Calculated properties

crystal, space group, case, theory, remark, result, experimental value
monoclinic Mg11YCu, #12, -, AM05, doubtful, density of states within about 0.4 eV of the Fermi level 0.495 states/eV per atom, -
trigonal Fe5Co7, #156, "point defect Ir_{Co} (site 7 of 7), doped with 14.3% iridium", r²SCAN, -, density of states within about 0.4 eV of the Fermi level 0.998 states/eV per atom; spin polarisation near the Fermi level -58.13 %, -
FeB-type TiB, -, -, r²SCAN, -, density of states within about 0.4 eV of the Fermi level 0.492 states/eV per atom, -
rock-salt ScN, #225, "neutral point defect V_{Sc}, supercell size: 32 atoms", PBEsol, -, density of states within about 0.4 eV of the Fermi level 0.260 states/eV per atom, -
monoclinic HfZrTaTeSe5, #8, -, HSE06+D3(BJ), -, density of states within about 0.4 eV of the Fermi level 0.283 states/eV per atom; energy of mixing from HfZrTaTe6 and HfZrTaSe6 in the Cm structure 15.34 meV/atom, -
cubic GaSe, #225, -, AM05, doubtful, density of states within about 0.4 eV of the Fermi level 0.361 states/eV per atom, -
A15 Cr3Si, -, -, r²SCAN, -, density of states within about 0.4 eV of the Fermi level 0.647 states/eV per atom, -
L12-ordered Fe3Pt, -, -, PBEsol, -, density of states within about 0.4 eV of the Fermi level 1.244 states/eV per atom; spin polarisation near the Fermi level -25.98 %; largest spin moment on one atom 2.620 μB, ordered moment 2.7 μB (for Fe)
L10 NiFe, -, "point defect Li_{Fe}, sublattice concentration 1/16", r²SCAN, -, density of states within about 0.4 eV of the Fermi level 0.617 states/eV per atom; spin polarisation near the Fermi level -57.93 %; net spin moment of the cell 53.73 μB; largest spin moment on one atom 3.035 μB, -
trigonal Ni2SeS3, #164, -, HISS, -, density of states within about 0.4 eV of the Fermi level 0.269 states/eV per atom, -
Nb2CuZn3, P63/mmc, "neutral Nb vacancy, 36-atom cell", BEEF-vdW, -, density of states within about 0.4 eV of the Fermi level 0.738 states/eV per atom, -
211 MAX phase Nb2AlC, -, "point defect Ca_{Nb}, doped with 6.25% calcium", PBEsol, -, density of states within about 0.4 eV of the Fermi level 0.362 states/eV per atom, -
tetragonal VSiSb, #129, "point defect Nb_{V}, sublattice concentration 1/8", PBEsol, -, density of states within about 0.4 eV of the Fermi level 0.295 states/eV per atom, -
Ti6AlAs2, P31m, -, HSE06, -, density of states within about 0.4 eV of the Fermi level 0.342 states/eV per atom, -
orthorhombic Pd3Ag5, #65, -, r2SCAN+SOC, -, density of states within about 0.4 eV of the Fermi level 0.356 states/eV per atom, -
tetragonal CeNi9Si2, #141, "point defect Pt_{Ni} (12-fold site), sublattice concentration 1/18", r²SCAN, -, density of states within about 0.4 eV of the Fermi level 1.165 states/eV per atom, -